Task: estimate the rVV10 result for C9H8INO2S (space group P-1) (at 1.5 GPa).
Answer: V/N 10.9 A^3/atom
In the lab, C9H8INO2S (P-1) at ambient pressure shows a volume of 12.69 Å³/atom (298 K, diffraction).

Task: estimate the r2SCAN meta-GGA result for W₇Ta (space group #12) (-0.8% uniaxial strain along [100]).
Answer: V/N 16.1 A^3/atom

Q: What does WC give for BiSr₂SbO₄BrCl (space group #6)?
A: The electron effective mass m* is 0.88 m₀.

Q: What does DFT (PBEsol) give for In₃Pt₇ (space group #12) (at 5 GPa)?
A: The mean density of states in a window of roughly ±0.2 eV centred on E_F is 0.534 states/eV per atom.

Q: What does GW (G0W0 from PBEsol) give for pyrite-type GeN2 (space group Pa-3)?
A: The calculated energy gap is 3.74 eV.

Q: What does MACE-MPA-0 (machine-learned potential) give for InSnO₄ (space group #119) (remark: without LO-TO splitting)?
A: The highest-frequency Γ mode without LO–TO splitting is 555 cm^-1.

Q: What does r2SCAN meta-GGA give for ZrV2Se4 (space group Cm)?
A: The largest local magnetic moment (spin contribution) is 2.400 μ_B.

Task: estimate the r²SCAN+rVV10 result for RhNiCs₂S₄ (space group #13) (-3% uniaxial strain along [010]).
Answer: net magnetic moment μ 0.12 μ_B/atom

Q: What does r2SCAN meta-GGA give for Bi₂UO₆ (space group #164) (+3% biaxial strain in the (0001) plane, other dimensions held)?
A: The mean NN distance is 2.215 angstrom, the shortest bond length from U to its first coordination sphere is 1.982 angstrom and the longest U bond length in the first coordination shell is 1.982 angstrom.

Task: estimate the DFT (PBEsol) result for Mn6SSeTe4 (space group P3m1).
Answer: formation energy from the elements 0.03 eV atom⁻¹

Task: estimate the HSE06+D3 result for bcc Ar (space group #229) (at 2 GPa).
Answer: V/N 31.3 A^3/atom

Task: estimate the DFT (PBEsol) result for Sc₂Sr₃O₅Te (space group #123).
Answer: elastic stiffness constant C33 110.0 GPa, elastic stiffness constant C44 41.12 GPa, isotropic Poisson ratio (VRH) 0.271, longitudinal wave speed c_L in a polycrystal 5.530 km/s, v_t (polycrystal) 3.100 km/s and Debye temperature (elastic) 399.8 K

Task: estimate the GFN1-xTB (tight binding) result for Mo₃S₄Se₂ (space group #8) (at 2 GPa) (remark: doubtful: it relaxed to a cell whose proportions differ from the given one's by over 8%).
Answer: calculated energy gap 1.14 eV

Task: estimate the r²SCAN+D3(BJ) result for rutile MgF₂ (space group #136) (-2% biaxial strain in the (001) plane).
Answer: energy difference ΔE with respect to the unstrained lattice 6.577 meV per atom and average in-plane stress (tensile positive) -4.498 GPa

Task: estimate the PBE0 result for AlYO₂S (space group #99) (-3.6% biaxial strain in the (001) plane, other dimensions held).
Answer: calculated energy gap 5.61 eV

Q: What does PET-OMat-S (machine-learned potential) give for TlMg₅Ag₄ (space group #123) (+4.5% biaxial strain in the (001) plane)?
A: The energy difference ΔE with respect to the unstrained lattice is 15.29 meV per atom and the average in-plane stress (tensile positive) is 2.677 GPa.

Task: estimate the SCAN+rVV10 result for NiAgPd2Au2 (space group P3m1) (on the lattice of NiAgPd2In2).
Answer: net magnetic moment μ 0.13 μ_B/atom

Task: estimate the PET-OMAD-S (machine-learned potential) result for Bi₃SnGaZn (space group #44).
Answer: softest optical mode frequency at q = 0 (negative if unstable) 22.62 cm^-1

Q: What does r2SCAN meta-GGA give for NbWGe2Si2 (space group C2/m) (+0.8% biaxial strain in the (001) plane)?
A: The V/N is 15.0 A^3/atom.

Task: estimate the HSE06 hybrid DFT result for Nb₃Si₅C₈ (space group #156) (at 2 GPa).
Answer: calculated energy gap 0.00 eV

Q: What does r2SCAN meta-GGA give for PtPdSb4 (space group Fd-3m)?
A: The mean density of states in a window of roughly ±0.4 eV centred on E_F is 0.326 states/eV per atom and the total energy with respect to the P4/mmm-ordered phase is 1.397 meV per atom.

Q: What does DFT (PBEsol) give for WMoBa₆O₁₂ (space group #148) (+1% biaxial strain in the (10-10) plane)?
A: The V/N is 18.2 A^3/atom.

Task: estimate the r2SCAN meta-GGA result for Ti₂Al₂O₇ (space group #15) (at 12 GPa).
Answer: harmonic mean of the directional hole effective masses 2.438 m₀

Task: estimate the r2SCAN meta-GGA result for ZnIrH6 (space group R-3).
Answer: density 7.176 g cm⁻³, mean NN distance 1.685 angstrom, cell length a 4.591 angstrom, lattice parameter c 10.03 angstrom and mean H-site bond distance (CN = 2) 1.742 angstrom